SnHfTe4 (space group No. 123), under 1 GPa / DFT (PBE) / density of states within about 0.2 eV of the Fermi energy 0.612 states/eV per atom
sulvanite-type copper tantalum sulfide (space group No. 215) / DFT (PBEsol) (remark: without LO-TO splitting) / top zone-centre optical mode 414 cm^-1 [observed: Cu3TaS4 (P-43m): highest zone-centre phonon 413 cm⁻¹ (nanostructure, Raman)]